Calculated properties

Q: What does MGGAC give for ZrVBi in I4/mmm (on the lattice of ZrVSb)?
A: The N(E) within ~0.2 eV of EF is 0.550 states/eV per atom.

Q: What does GGA-PBEsol give for monoclinic Hg4 S1 Te3 in Cm?
A: The θD^el is 136.1 K.

Q: What does r2SCAN meta-GGA give for rhombohedral Cl6 Ge1 Na2 Sr1 in R3?
A: The volume is 27 Å³ per atom.

Task: estimate the HISS+SOC result for rhombohedral C1 Sb1 Zr6 in R-3 (using the Ti6CSb cell parameters).
Answer: calculated bandgap 0.0 eV

Task: estimate the r²SCAN+SOC result for monoclinic Ag1 Au1 Ga4 In2 La2 in C2.
Answer: N(E) within ~0.2 eV of EF 0.288 states/eV per atom

Q: What does GGA-PBEsol give for BaTeF6 in Fm-3m?
A: The C44 is 3.44 GPa and the Poisson's ratio (Voigt–Reuss–Hill average) is 0.353.

Task: estimate the r2SCAN meta-GGA result for tetragonal C1 Hf3 N2 Zr1 in I4mm.
Answer: N(E) within ~0.2 eV of EF 0.469 states/eV per atom

Task: estimate the GGA-PBEsol result for tetragonal As1 Br1 Cd2 in I-42d.
Answer: min. optical phonon freq. at Γ (imag. as negative) 28.82 cm^-1

Task: estimate the optB88-vdW result for Ta3Rh in Pm-3n.
Answer: N(E) within ~0.2 eV of EF 0.531 states/eV per atom

Task: estimate the SevenNet-l3i5+D3(BJ) (machine-learned potential) result for KRbMgZn2Se4 in Cm.
Answer: enthalpy of formation -1.0 eV per atom

Task: estimate the r2SCAN meta-GGA result for full-Heusler TiFe2Ge in Fm-3m.
Answer: ρ 8.177 g/cm^3, average distance from each atom to its closest neighbor 2.483 Å, lattice parameter along the a axis 5.735 Å and average distance from the Fe site to its 8 nearest neighbors 2.483 Å

Q: What does AM05 give for pyrite-type GeN2?
A: The static εr is 15.

Q: What does PET-OMat-S+D3(BJ) (machine-learned potential) give for trigonal Ge1 Na1 P1 in P3m1?
A: The C44 is 16.56 GPa, the Poisson's ratio (Voigt–Reuss–Hill average) is 0.240, the longitudinal wave velocity of the polycrystalline aggregate is 4.777 km s⁻¹, the aggregate shear-wave velocity VS is 2.792 km s⁻¹ and the θD^el is 333.7 K.

Task: estimate the r²SCAN+D3(BJ) result for tetragonal Ag4 S1 Se1 in P4mm.
Answer: hole effective mass (harmonic mean over directions) 0.368 m₀

Task: estimate the AM05 result for Ti3Nb3Si4 in Amm2.
Answer: N(E) within ~0.2 eV of EF 0.394 states/eV per atom

Q: What does rigid-ion Morse (force field) give for monoclinic Ni1 O6 Zn5 in C2/m ([100], [010] shear strain component = +3%) (remark: without LO-TO splitting)?
A: The highest optical phonon frequency at Γ is 725 cm^-1.

Task: estimate the GFN1-xTB (tight binding) result for β-Sn in I41/amd (remark: without LO-TO splitting).
Answer: highest optical phonon frequency at Γ 208 cm^-1
When Sn (I41/amd) is measured, the highest zone-centre phonon is 126.6 cm⁻¹ (β-Sn, Γ5 mode, zero-pressure value of fit to pressure data, Raman spectroscopy).

Task: estimate the MACE-MPA-0 (machine-learned potential) result for ZnSiPSb in Cc.
Answer: shear modulus (VRH average) 29.64 GPa, Young's modulus E in the Hill approximation 77.63 GPa, max. Γ phonon freq. (computed cell) 409.7 cm^-1, Poisson's ratio (Voigt–Reuss–Hill average) 0.310, longitudinal wave velocity of the polycrystalline aggregate 4.957 km s⁻¹ and aggregate shear-wave velocity VS 2.602 km s⁻¹

Q: What does MACE-MPA-0+D3(BJ) (machine-learned potential) give for rhombohedral Cs4 P2 Zn1 in R-3m?
A: The C11 is 22.47 GPa, the C12 is 8.21 GPa, the C13 is 9.27 GPa, the C33 is 33.81 GPa, the C44 is -9.30 GPa and the max. Γ phonon freq. (computed cell) is 439.0 cm^-1.

Task: estimate the r²SCAN+D3(BJ) result for AgAsCO in P21/m.
Answer: volume 20 Å³ per atom

Q: What does RS-DDH give for monoclinic Mo2 S1 Se2 Te3 W1 in Cm?
A: The calculated bandgap is 1.4 eV.

Q: What does DFT-LDA give for MgO in Fm-3m (+3% shear strain between [001] and [110]) (remark: without LO-TO splitting)?
A: The highest optical phonon frequency at Γ is 417 cm^-1.
Experimentally, unstrained MgO (rocksalt, Fm-3m) has a highest zone-centre phonon of 401 cm⁻¹ (powder, IR absorption).

Q: What does GGA-PBEsol give for WV4 in P-1?
A: The N(E) within ~0.4 eV of EF is 1.350 states/eV per atom and the max. Γ phonon freq. (computed cell) is 266.2 cm^-1.

Q: What does DFT-LDA give for Y2H2ClI3 in P3m1?
A: The bulk modulus K is 31 GPa.

Task: estimate the PET-OMat-S (machine-learned potential) result for tetragonal Al3 V4 in I4/mmm.
Answer: volume 14 Å³ per atom

Q: What does r2SCAN meta-GGA give for tetragonal Ge1 Ta2 in I4/mcm?
A: The C33 is 281.1 GPa, the C44 is 120.5 GPa, the Poisson's ratio (Voigt–Reuss–Hill average) is 0.306, the longitudinal wave velocity of the polycrystalline aggregate is 4.887 km s⁻¹, the aggregate shear-wave velocity VS is 2.586 km s⁻¹ and the θD^el is 336.2 K.

Q: What does LDA (VWN) give for tetragonal Ag1 Ni5 in P4/mmm?
A: The net magnetic moment μ is 0.5 μ_B/atom.

Task: estimate the HSE06 hybrid DFT result for orthorhombic As2 In5 Sb3 in Imm2 (under biaxial strain of -1.5% in the (001) plane).
Answer: total energy per atom referenced to zero strain 3.306 meV/atom and half-trace of the in-plane stress tensor (compression negative) -1.115 GPa

Q: What does MACE-MPA-0+D3(BJ) (machine-learned potential) give for monoclinic As1 Bi3 S2 Se4 in Cm?
A: The enthalpy of formation is -0.4 eV per atom.

Q: What does PET-OMat-S (machine-learned potential) give for orthorhombic Al2 Rh1 Zr1 in Cmcm?
A: The bulk modulus K is 130 GPa.

Q: What does MACE-MPA-0 (machine-learned potential) give for tetragonal Ag1 Ge1 Ni2 in P4/mmm?
A: The C44 is 75.67 GPa, the Poisson's ratio (Voigt–Reuss–Hill average) is 0.362, the longitudinal wave velocity of the polycrystalline aggregate is 4.698 km s⁻¹, the aggregate shear-wave velocity VS is 2.186 km s⁻¹ and the θD^el is 309.2 K.

Q: What does HISS give for tetragonal Be1 Cd3 O4 in I-42m?
A: The calculated bandgap is 2.5 eV.